First-principles data

[MACE-MPA-0 (machine-learned potential)] AgGe2As3 (Cc, #9): minimum optical phonon frequency ω_min at the Γ point (imaginary modes negative) = 32.08 cm⁻¹
[PBEsol] wurtzite gallium nitride, Se_{Ga}, 1 of 18 replaced: net spin magnetisation per cell = 1 μ_B, highest spin moment of any atom = 0.306 μ_B
[r2SCAN] Y4Co4Ga (C2/m, #12), Co_{i} (q = 0), 27-atom cell, chemical potentials of the pure elements: defect formation energy = 1.6 eV
[HSE06] MnCr2TeO8 (Cmmm, #65) (remark: not the ground state; doubtful): calculated electronic band gap = 1.1 eV
[SOGGA] Hf2IrNi3Si4 (P-4m2, #115): density of states within about 0.4 eV of the Fermi energy = 0.342 states/eV per atom
[PBEsol+DMFT] MoN (Pm-3m), C substituting for N, 1 in 12: maximum long-time d-shell magnetic moment in the paramagnetic phase = 0.111 μ_B, maximum instantaneous local moment of a d shell = 1.718 μ_B
[HSE06] V4Cr3Ru (Pmmm, #47): bulk modulus B = 263 GPa
[SevenNet-0 (machine-learned potential)] SrCa2Al (P4mm, #99), (110) face, t_film = 8.2 Å: E_surf = 0.3 J/m^2
[LDA] BeTlSbCl6 (P3, #143), 2D form, 2-layer slab: orientationally averaged effective hole mass (harmonic average) = 3.920 m₀
[PET-OMat-S (machine-learned potential)] Ti12Mo2FeNi (Cmmm, #65): bulk modulus B = 121 GPa
[PBEsol+U] ordered CuIn0.5Al0.5O2 (Imm2, #44), Mg_{Al}, 1 of 4 replaced: net spin magnetisation per cell = 1 μ_B, highest spin moment of any atom = 0.133 μ_B
[HISS] Ti6RuFe, slab cut parallel to the (100) plane, ~11 Å slab cut parallel to {110} of the tetragonal parent structure, with Mn occupying the outermost Fe sites: work function φ = 4.3 eV
[PBEsol] IrRhNi2 (I-4m2, #119): bulk modulus B = 291 GPa
[sX-LDA] Ba2AuO2I (R-3m), (11-20) surface, 8.7 Å film: calculated minimum direct energy gap = 3.314 eV
[PBEsol] Ba2Mg6Ga3 (P31m, #157), Pb_{Ga}, 1 of 9 replaced: substitution energy = -0.4 eV
[rev-vdW-DF2] W3S2Se4 (P-6m2, #187): calculated electronic band gap = 0.8 eV
[DD-r2SCANH] LaSF (P63/mmc), neutral S interstitial, 24-atom cell: calculated maximum gap around the Fermi energy = 3.106 eV, calculated energy of the lowest unoccupied state relative to the highest occupied state = 3.106 eV [measured: undoped LaSF (P4/nmm): band gap 2.8 eV (optical absorption edge)]
[HSE06] HgGeSe (P3m1, #156), (11-20) face, t_film = 9.8 Å: calculated minimum direct energy gap = 1.375 eV
[MS1] ZrAuCu (P-6m2): density of states within about 0.2 eV of the Fermi energy = 0.578 states/eV per atom, average vF = 4.667 10⁵ m/s
[HISS+SOC] calcium magnesium tungstate (P21/c, #14), (010) face, t_film = 11.1 Å: calculated minimum direct energy gap = 4.303 eV
[r2SCAN] palladosilicide (palladium silicide): elastic stiffness c44 = 104.1 GPa
[HSE06] ordered Sn0.25Si0.25Ge0.5 (Amm2, #38), V_{Sn} (q = 0) (next to 4 Ge), calculated in a cell of 32 atoms (remark: doubtful: the cell, or its vacuum, may be too small for this result): calculated energy of the lowest unoccupied state relative to the highest occupied state = 0.138 eV
[r2SCAN] Sc3CAs (Cmcm, #63): density of states within about 0.2 eV of the Fermi energy = 0.703 states/eV per atom
[PBEsol+DMFT] GdCu2O4 (I41/a), neutral H interstitial, 28-atom cell: maximum long-time d-shell magnetic moment in the paramagnetic phase = 0.693 μ_B, maximum instantaneous local moment of a d shell = 0.918 μ_B
[HSE06] ScGa3Al3N7 (Cm), S substituting for N (site 3 of 7), 1 in 21: a-axis length = 10.63 Å, lattice parameter b = 3.205 Å, c = 9.646 Å, mean distance between the dopant and its 4 nearest neighbours = 2.273 Å, relative change in volume per atom = 3.043 %
[PBEsol+DMFT] Sc3CoIn3Ge2 (P-62m, #189), (10-10) face, t_film = 6.1 Å: maximum long-time d-shell magnetic moment in the paramagnetic phase = 0.323 μ_B, maximum instantaneous local moment of a d shell = 1.440 μ_B, quasiparticle mass enhancement factor m*/mb = 1.206
[HISS] mullite-type Bi2Fe4O9 (remark: not the ground state): calculated maximum gap around the Fermi energy = 3.857 eV, calculated energy of the lowest unoccupied state relative to the highest occupied state = 3.857 eV, highest spin moment of any atom = 4.250 μ_B [measured: optical gap 2.13 eV (mullite-type, powder, direct transition, calcined above 873 K, diffuse reflectance), ordered moment 3.73 μB (single crystal, for Fe, 15 K, single-crystal neutron diffraction)]
[HSE06] InPO4 (I-4), (100) surface, 7.8 Å film: VBM depth below vacuum = 9.5 eV
[PBEsol] Sc4Ga2AlBN8 (P1, #1): mean atomic volume = 11 Å³/atom
[HSE06] HfCrAl4 (Pmma, #51) (remark: doubtful: it includes the strain energy of another functional's geometry): enthalpy of formation = -0.1 eV per atom
[PBEsol] Co3Ag3Cu (R3m, #160): enthalpy of formation = 0.3 eV per atom
[rVV10] ordered AuBr0.5I0.5 (P42cm, #101): enthalpy of formation = -0.3 eV per atom